crystal & space group & method & remark & result & observed \\
\hline
AlB2-type ZrB2 & P6/mmm & vdW-DF3-opt2 & - & bulk modulus 245 GPa & bulk modulus 215 GPa (AlB2 type) \\
B19 TiPt & Pmma & SCAN & - & volume 15.1 Å³/atom & TiPt (Pm-3m): volume 16.26 Å³/atom (diffraction) \\
BaFeSi$_{4}$O$_{10}$ & P4/ncc & r²SCAN & in its own antiferromagnetic order & magnetic moment 0.00 μB/atom & - \\
DyAs & Fm-3m & r2SCAN+rVV10 & - & lattice constant a 5.778 Å & a = 5.78 Å (NaCl type) \\
LaRh & Cmcm & rev-vdW-DF2 & - & lattice constant a 3.957 Å; lattice constant b 11.238 Å; lattice constant c 4.188 Å & - \\
hcp Sc & - & MS2 & - & bulk modulus 59 GPa & bulk modulus 56.6 GPa (hexagonal) \\
Re$_{4}$Si$_{7}$ & Cm & r2SCAN+D3 & - & volume 13.5 Å³/atom & - \\
Gd$_{5}$Si$_{3}$ & P6$_{3}$/mcm & r2SCAN+D4 & - & volume 25.3 Å³/atom & volume 25.19 Å³/atom (diffraction) \\
TiN & - & PBE & without LO-TO splitting & highest zone-center phonon 506 cm-1 & - \\
rock salt AgF & - & revTPSS & - & TO phonon at Γ 195 cm⁻¹ & zone-centre TO phonon 5.1 THz (NaCl structure) \\
wurtzite ZnS & - & LDA & - & lattice constant a 3.739 Å; lattice constant c 6.141 Å & a = 3.814, c = 6.258 Å (wurtzite, metastable phase, stable above 1020 C) \\
Ni$_{2}$NbSn & Fm$\bar{3}$m & RPBE & - & longitudinal speed of sound 4.79 km/s; transverse speed of sound 1.94 km/s; Debye temperature 251 K & Debye temperature 206 K (calorimetric, low-temperature specific heat) \\